Computed values

HoFeO3 (space group Pnma) by PBE+D3 → lattice constant a 5.622 Å, lattice constant b 7.563 Å, lattice constant c 5.226 Å [measured: a = 5.283, b = 5.591, c = 7.61 Å (orthorhombic GdFeO3-type perovskite, 300 K, Pbnm setting, powder XRD, on the paper's own axes)]
orthorhombic Ba$_{2}$BiInS$_{5}$ (space group Cmc2$_{1}$) by BLYP → lattice constant a 4.276 Å, lattice constant b 19.065 Å, lattice constant c 13.291 Å [measured: a = 4.253, b = 18.252, c = 12.685 Å (293 K, diffraction, on the paper's own axes)]
beta-K$_{3}$AlF$_{6}$ (space group I4/m) by vdW-DF-cx → lattice constant a 13.371 Å, lattice constant c 8.633 Å
B2 YAu (space group Pm-3m) by RPBE → lattice constant a 3.641 Å [measured: a = 3.559 Å (CsCl type, 298 K)]
K2CrO4 (space group Pnma) by vdW-DF3-opt2 → lattice constant a 7.604 Å, lattice constant b 5.824 Å, lattice constant c 10.293 Å [measured: a = 5.92 Å (oP28, on the paper's own axes)]
K2Hg(CN)4 (space group Fd-3m) by r2SCAN meta-GGA → lattice constant a 12.824 Å [measured: a = 12.79 Å (H1_1 (spinel type), diffraction)]
C15 LaPt$_{2}$ (space group Fd$\bar{3}$m) by DFT (PBE) → lattice constant a 7.863 Å [measured: a = 7.781 Å (diffraction)]
B20 RuGe by rVV10 → lattice constant a 4.939 Å [measured: a = 4.85 Å (cubic)]